First-principles data

PET-OMAD-S (machine-learned potential) run on tetragonal In2Al2P3As (space group P-4m2) finished: formation enthalpy = -0.36 eV/atom
GGA-PBEsol run on AgCu4In (space group F-43m) finished: mean density of states in a window of roughly ±0.2 eV centred on EF = 0.378 states/eV per atom, G_Hill = 43.68 GPa, Young's modulus (Voigt–Reuss–Hill average) = 117.8 GPa, elastic constant C11 = 172.6 GPa, elastic constant C12 = 108.7 GPa, elastic constant C44 = 53.84 GPa
HSE run on triclinic Li2InAlSe3S (space group P1) finished: calculated VBM–CBM gap = 3.36 eV
DFT-LDA run on tetragonal ordered In0.25Ga0.75Sb (space group I-42m) finished: G_Hill = 29.79 GPa, Young's modulus (Voigt–Reuss–Hill average) = 75.34 GPa, elastic constant C11 = 81.44 GPa, elastic constant C12 = 39.43 GPa, elastic constant C13 = 39.29 GPa, elastic constant C33 = 80.69 GPa
TPSS run on BaSrIr2Ge6 (space group Amm2) (remark: doubtful: it includes the strain energy of another functional's geometry) finished: formation enthalpy = -0.57 eV/atom
HSE run on orthorhombic TaPd2 (space group Immm), +1.2% (001) biaxial strain finished: lowest zone-centre optic mode frequency (negative when imaginary) = 116.4 cm-1
HSE run on cubic HfNbCr4 (space group F-43m) finished: mean density of states in a window of roughly ±0.2 eV centred on EF = 0.393 states/eV per atom, G_Hill = 70.75 GPa, Young's modulus (Voigt–Reuss–Hill average) = 193.1 GPa, elastic constant C11 = 302.8 GPa, elastic constant C12 = 204.9 GPa, elastic constant C44 = 90.57 GPa
AM05 run on Mg3CdO4 (space group Imm2) finished: calculated VBM–CBM gap = 1.83 eV
HSE run on tetragonal IrPdGe4 (space group P4/mmm) finished: mean density of states in a window of roughly ±0.2 eV centred on EF = 0.204 states/eV per atom
PET-MAD-S 1.6 (machine-learned potential) run on rhombohedral Rb2InBiI6 (space group R-3), -1.2% (11-20) biaxial strain finished: average volume per atom = 46.8 Å³/atom
r²SCAN run on HfTiIr2Ag2Ga2 (space group P-4m2), on the lattice of HfTiIr2Cu2Ga2 finished: average nearest-neighbor distance = 2.644 Å, average distance from the Ag site to its 13 nearest neighbors = 2.811 Å
N12 run on tetragonal SrAg2Se2 (space group I4/mmm) (remark: doubtful) finished: average high-frequency dielectric constant = 10.83, directionally averaged long-wavelength refractive index = 3.291
r²SCAN run on hexagonal MnCoGe, -1.5% uniaxial strain parallel to [11-20] finished: c lattice constant = 5.338 Å, mass density = 8.160 g/cm^3, average nearest-neighbor distance = 2.445 Å, shortest Co–neighbor distance in the first coordination shell = 2.332 Å, distance from cobalt to the furthest atom in its first coordination sphere = 2.718 Å, mean transverse normal strain = 0.484 % [experimental value: unstrained MnCoGe (P63/mmc): a = 4.067, c = 5.284 Å (neutron diffraction)]
GGA-PBEsol run on monoclinic CaBi2S3O (space group Cm) finished: unit cell dimension a = 13.40 Å, unit-cell parameter b = 3.908 Å, c lattice constant = 6.807 Å, mass density = 5.583 g/cm^3, average nearest-neighbor distance = 2.516 Å, interaxial angle β in the conventional cell = 108.0 °
r²SCAN run on monoclinic Li2ZnScInSe4S (space group Cm) finished: mass density = 3.929 g/cm^3, average nearest-neighbor distance = 2.459 Å, unit cell dimension a = 21.42 Å, unit-cell parameter b = 4.118 Å, c lattice constant = 5.845 Å, interaxial angle β in the conventional cell = 105.8 °
r²SCAN run on trigonal CaMg2Sb2 (space group P-3m1), +1.5% uniaxial strain parallel to [11-20] finished: lowest zone-centre optic mode frequency (negative when imaginary) = 78.92 cm-1, lattice thermal conductivity at 300 K, averaged over x, y and z = 5.150 W/(m·K), phonon thermal conductivity perpendicular to the c-axis at 300 K = 5.357 W/(m·K), lattice thermal conductivity κL along c at 300 K = 4.736 W/(m·K), Tr(κL)/3 at 300 K with zero isotopic mass variance = 5.224 W/(m·K) [experimental value: unstrained CaMg2Sb2 (P-3m1): thermal conductivity 4.55 W/(m K) (polycrystal, 295 K, laser flash)]
PET-OMAD-S (machine-learned potential) run on hexagonal CaRh3GaGe (space group P-6m2) finished: elastic constant C44 = 77.91 GPa, Hill-averaged Poisson ratio = 0.291, polycrystalline longitudinal sound velocity = 5.321 km/s, polycrystalline shear wave velocity = 2.887 km/s, elastic Debye temperature θD = 374.8 K
GGA-PBEsol run on PdAs2 (space group C2/c) (remark: doubtful) finished: direction-averaged hole mass mh (harmonic mean) = 0.191 mₑ
DD-r²SCANH run on triclinic Ge3Se4O2 (space group P1), +2.4% (010) biaxial strain, out-of-plane dimension fixed finished: calculated smallest valence-to-conduction band gap at the same k-point = 2.664 eV
TASK run on orthorhombic SnHfSi2O8 (space group Cmmm) finished: calculated VBM–CBM gap = 4.67 eV
GGA-PBEsol run on hexagonal YN (space group P6_3/mmc) finished: average volume per atom = 16.8 Å³/atom [experimental value: YN (Fm-3m): volume 14.50 Å³/atom (diffraction)]
HSE run on rhombohedral Na4BaSb2 (space group R-3m) finished: lowest zone-centre optic mode frequency (negative when imaginary) = 57.63 cm-1
r²SCAN run on GdCu2In (space group Fm-3m) (remark: without LO-TO splitting) finished: highest phonon wavenumber at q = 0 (without LO–TO splitting) = 158 cm-1
OFR2 run on orthorhombic Ga4NP2As (space group Pmm2) finished: formation enthalpy = -0.37 eV/atom
GGA-PBEsol run on A15 Nb3Sn finished: mass density = 9.094 g/cm^3, average nearest-neighbor distance = 2.705 Å, unit cell dimension a = 5.255 Å, average distance from the Sn site to its 12 nearest neighbors = 2.938 Å [experimental value: density 8.92 g/cm³, a = 5.293 Å (cubic A15, 300 K, X-ray powder diffraction)]
r²SCAN run on rhombohedral BeZn4S3Se2 (space group R3m) finished: conduction-band effective mass = 0.19 mₑ
r²SCAN run on tetragonal Sc2Ag3 (space group I4/mmm), at p = 10 GPa (remark: without LO-TO splitting) finished: highest phonon wavenumber at q = 0 (without LO–TO splitting) = 260 cm-1
r²SCAN+SOC run on orthorhombic HfTa2Ge2Si4 (space group C222) finished: average volume per atom = 15.4 Å³/atom
r²SCAN run on monoclinic Ag3As11 (space group Cm), +2% (001) biaxial strain (remark: without LO-TO splitting) finished: highest phonon wavenumber at q = 0 (without LO–TO splitting) = 266 cm-1
PET-OMat-S (machine-learned potential) run on tetragonal Sc3ZrCu2 (space group P4/mmm), -1.2% (001) biaxial strain finished: average volume per atom = 19.1 Å³/atom
r²SCAN run on stannite Cu2ZnGeTe4 (remark: without LO-TO splitting) finished: highest phonon wavenumber at q = 0 (without LO–TO splitting) = 223 cm-1
rVV10 run on CdSbO2F (space group P21/m), -0.5% biaxial strain in the (100) plane finished: E(ε) − E(0) = 0.325 meV per atom, mean in-plane stress σ∥ (positive = tensile) = -0.652 GPa